Computed values

According to DFT-PBEsol, CaCuFeGe$_{2}$ (No. 119) ((001) biaxial strain, ε = +1.2%) (remark: not the ground state) has a cell volume per atom of 17.0 Å³ per atom.
According to DFT-HSE06, Hf$_{2}$Zr$_{2}$Al$_{3}$ (No. 191) has a computed band gap of 0.00 eV.
At the DFT-PBEsol level, Cs$_{2}$NiRhS$_{4}$ (No. 13) (-3% strain along the [010] axis, no transverse cell relaxation) shows a net magnetic moment μ of 0.12 μB per atom.
At the PBEsol+D3 level, Mg$_{2}$Al$_{2}$S$_{2}$Se$_{3}$ (No. 164) shows a reciprocal of the direction-averaged inverse hole effective mass of 0.528 m0.
According to M06-SX, HgMn$_{2}$GeO$_{6}$ (No. 146) has a net magnetic moment μ of 0.20 μB per atom.
At the DFT-HSE06 level, ordered ZnS$_{0.5}$Se$_{0.5}$ (No. 8) (Cm-type order, 61% pairs of dissimilar atoms) (remark: doubtful: it includes the strain energy of another functional's geometry) shows an energy relative to the Cm ordering with 44% unlike pairs of -2.901 meV per atom.
According to DFT-r2SCAN, PdGa (No. 221) has a c$_{44}$ of 44.53 GPa, a VRH Poisson's ratio of 0.411, a speed of sound (longitudinal, polycrystalline) of 4.380 km/s, an isotropic aggregate V$_{S}$ of 1.704 km/s and a Debye temperature from elastic constants of 235.4 K.
According to SCAN+rVV10, CdMnSSe (No. 25) (moments aligned ferromagnetically) (remark: doubtful: it includes the strain energy of another functional's geometry) has an enthalpy of formation of -0.82 eV/atom.
At the DFT-HSE06 level, Sc$_{8}$AsP$_{5}$Se$_{2}$ (No. 71) (at the lattice parameters of Sc$_{8}$AsP$_{5}$S$_{2}$) shows a computed band gap of 0.00 eV.
According to DFT-PBEsol, V2CoNiSi2 (P-4m2) (+0.5% biaxial strain in the (001) plane) has an a-axis length of 3.836 Å, a lattice parameter c of 5.377 Å, a density of 5.785 g/cm3, an average nearest-neighbor distance of 2.325 Å, a smallest first-neighbour distance of cobalt of 2.316 Å and a d$_{max}$ from Co to its first coordination shell of 2.350 Å.
At the DFT-PBEsol level, Sc$_{8}$Pt$_{4}$Cu$_{2}$ZnCd (No. 10) shows a cell volume per atom of 17.6 Å³ per atom.
At the PET-OMAD-S (machine-learned potential) level, PtSi$_{4}$ (No. 68) (pressure: 2.5 GPa) shows a cell volume per atom of 14.9 Å³ per atom.
At the DFT-PBEsol level, Ba$_{2}$CuFeO$_{3}$S (No. 129) shows a computed band gap of 0.00 eV.
At the DFT-r2SCAN level, NaLaTi2O6 (P4/mmm) (+1.6% uniaxial strain along [110]) shows a cell volume per atom of 11.8 Å³ per atom.
At the B3LYP level, Pb$_{6}$Zn$_{4}$Se$_{2}$TeS$_{7}$ (No. 6) shows a computed minimum direct band gap of 1.812 eV.
According to DFT-HSE06, Mo$_{3}$Cr$_{2}$ (No. 123) (uniaxial [001] strain of +2.4%) has a computed band gap of 0.00 eV.
At the DFT-HSE06 level, La2TiZnTa2O2 (P-4m2) shows an enthalpy of formation of -0.61 eV/atom.
At the DFT-HSE06 level, MgLi$_{2}$SnSe$_{4}$ (No. 82) shows a computed band gap of 2.82 eV. Experimentally, MgLi2SnSe4 (orthorhombic diamond-like, Pmn21) has a band gap of 2.62 eV (powder, 300 K, UV-vis-NIR diffuse reflectance).
According to PET-OMAD-S (machine-learned potential), Ga$_{5}$AlN$_{2}$As$_{4}$ (No. 8) (uniaxial [001] strain of +3%) has a cell volume per atom of 18.5 Å³ per atom.
At the DFT-PBEsol level, LaTaO4 (I41/a) (at 15 GPa) shows a cell volume per atom of 12.4 Å³ per atom. Measurements on LaTaO4 (Cmc21) at ambient pressure find a volume of 13.63 Å³/atom (diffraction).
At the DFT-r2SCAN level, PdCu$_{8}$ (No. 139) (uniaxial [001] strain of -1.2%) (remark: doubtful: the k-mesh, or the interpolation on it, may be too coarse) shows a DOS within ~0.2 eV of E$_{F}$ of 0.288 states/eV per atom.
According to MACE-MPA-0+D3(BJ) (machine-learned potential), ZnSc4As4S (R3m) (-1.5% uniaxial strain along [11-20]) has a cell volume per atom of 26.6 Å³ per atom.
According to DFT-PBEsol, Mn$_{2}$Fe$_{3}$Pt$_{2}$Ni (No. 25) (pressure: 6 GPa) (remark: not the ground state; doubtful: it relaxed to a cell whose proportions differ from the given one's by over 8%) has a cell volume per atom of 11.6 Å³ per atom.
At the rev-vdW-DF2 level, S (No. 2) (pressure: 1 GPa) (remark: doubtful) shows a conduction-band effective mass of 1.01 m0.